{"compound": "α-TiNI", "space_group": "Pmmn", "system": "sheet, 1 layer", "method": "PBE+D3(BJ)", "cleavage energy [J m⁻²]": 0.32}
{"compound": "bcc elemental iron", "space_group": "Im-3m, No. 229", "method": "r2SCAN", "remark": "doubtful", "polycrystalline P-wave velocity [km s⁻¹]": 5.763, "shear sound speed (polycrystalline) [km s⁻¹]": 2.866, "θD from elastic constants [K]": 421.1, "experimental value": "longitudinal speed of sound 5950 m/s (293 K), transverse speed of sound 3220 m/s, Debye temperature 470 K (α)"}
{"compound": "Cd4 Sb1 Se5 Te2 Zn4", "space_group": "Pmm2, No. 25", "system": "well-separated dopants", "method": "PBE+D3(BJ)", "calculated width of the largest electronic gap close to EF [eV]": 0.224, "calculated energy separation between the highest filled and lowest empty states [eV]": 0.000}
{"compound": "hcp Rh", "space_group": "P63/mmc", "system": "(10-11) surface, 12.3 Å film", "method": "MEAM (force field)", "surface energy γ [J m⁻²]": 2.75}
{"compound": "Ge1 O6 Si2", "space_group": "C2, No. 5", "system": "Ga_Si center, 25% Ga substitution", "method": "SCAN", "net magnetic moment of the simulation cell (spin only) [μ_B]": 1, "highest spin magnetic moment among all atomic sites [μ_B]": 0.222}
{"compound": "hexagonal molybdenum monophosphide(11-20) surface", "system": "t_film = 4.8 Å", "method": "RPBE", "remark": "doubtful", "density of electronic states g(E) within roughly 0.2 eV on either side of the Fermi level [states/eV per atom]": 0.381}
{"compound": "Li15Si4", "space_group": "I-43d", "system": "neutral Li vacancy (13-fold site), 38-atom cell", "method": "PBE", "remark": "doubtful", "density of electronic states g(E) within roughly 0.4 eV on either side of the Fermi level [states/eV per atom]": 0.299}
{"compound": "ordered Zr0.5Ti0.5O2(001) surface", "space_group": "P2/c, No. 13", "system": "t_film = 12.7 Å", "method": "PBEsol", "electron affinity (EA) [eV]": 3.86}
{"compound": "Al1 Si2 Y2", "space_group": "C2/m, No. 12", "system": "As_Si center, 1 of 14 replaced", "method": "r²SCAN+SOC", "remark": "doubtful: it includes the strain energy of another functional's geometry", "ΔE_sub [eV]": -0.87}
{"compound": "SnC", "space_group": "P63mc", "system": "neutral Sn vacancy (site 1 of 3), 36-atom cell", "method": "LDA", "remark": "doubtful: the moment doesn't fit the electron count, so bands are partly filled on this k-mesh", "net magnetic moment of the simulation cell (spin only) [μ_B]": 2.75, "highest spin magnetic moment among all atomic sites [μ_B]": 0.747}
{"compound": "t-hafnium(IV) oxide(100) surface", "system": "t_film = 10.7 Å", "method": "MACE-MPA-0 (machine-learned potential)", "surface energy γ [J m⁻²]": 1.01}
{"compound": "Al5PAs4", "space_group": "R3m", "method": "PBE", "lowest zone-center optical phonon frequency (negative if imaginary) [cm^-1]": 52.86}
{"compound": "HfTiCSi", "space_group": "Pmn21", "method": "PBEsol", "density of electronic states g(E) within roughly 0.4 eV on either side of the Fermi level [states/eV per atom]": 0.383}
{"compound": "ordered W0.5Mo0.5Te2", "space_group": "C2/m, No. 12", "system": "free-standing 2D crystal, 1L", "method": "HSE06@PBE", "calculated E_gap [eV]": 1.62}
{"compound": "CsRbMnHgF6", "space_group": "F-43m", "method": "PBEsol", "remark": "doubtful", "electron effective mass m* [mₑ]": 1.31}
{"compound": "SnGeSb4Te5S3", "space_group": "Cm", "method": "SevenNet-0 (machine-learned potential)", "remark": "doubtful: it includes the strain energy of another functional's geometry", "formation enthalpy [eV atom⁻¹]": -0.17}
{"compound": "Ti", "space_group": "P6/mmm", "system": "(11-20) surface, 6.9 Å film", "method": "LDA", "remark": "doubtful: it includes the strain energy of another functional's geometry", "surface energy γ [J m⁻²]": 2.36, "experimental value": "Ti (phase not stated): mean surface energy 1.7 J/m² (high temperature, printed temperature unit doubtful)"}
{"compound": "indium(II) sulfide", "space_group": "P63/mmc, No. 194", "method": "PET-MAD-S 1.6+D3(BJ) (machine-learned potential)", "cell volume per atom [Å^3/atom]": 26.4, "experimental value": "InS (Pnnm): volume 23.29 Å³/atom (diffraction)"}
{"compound": "NiAs-type PtSn(10-10) surface", "system": "t_film = 14.3 Å", "method": "r2SCAN", "calculated E_gap [eV]": 0.00, "experimental value": "bulk PtSn (B8_1, P63/mmc): band gap 0 eV (a metal, no gap)"}
{"compound": "HfNi2Si2", "space_group": "I4/mmm", "system": "(100) surface, 7.5 Å film", "method": "PBEsol", "density of electronic states g(E) within roughly 0.2 eV on either side of the Fermi level [states/eV per atom]": 0.832}
{"compound": "Be1 Se2 Zn1(110) surface", "space_group": "I-42d, No. 122", "system": "t_film = 3.9 Å", "method": "PBEsol+D3(BJ)", "remark": "doubtful: it includes the strain energy of another functional's geometry", "surface energy γ [J m⁻²]": 0.76}
{"compound": "ordered Hf0.5Ti0.5Si2", "space_group": "F222, No. 22", "system": "O_i^{0} center, supercell of 36 atoms", "method": "PBE", "density of electronic states g(E) within roughly 0.4 eV on either side of the Fermi level [states/eV per atom]": 0.320}
{"compound": "C1 Hf2 N3 Nb2", "space_group": "Pm, No. 6", "system": "Pb_Nb center (next to 2 C and 4 N), 1 of 8 replaced", "method": "PET-OMat-S (machine-learned potential)", "ΔE_sub [eV]": 6.07}
{"compound": "Mo1 N4 Nb2 Ti1", "space_group": "P-6m2, No. 187", "method": "PET-MAD-S 1.6 (machine-learned potential)", "elastic stiffness constant C44 [GPa]": 211.6, "ν_VRH": 0.196, "polycrystalline P-wave velocity [km s⁻¹]": 8.281, "shear sound speed (polycrystalline) [km s⁻¹]": 5.092, "θD from elastic constants [K]": 767.5}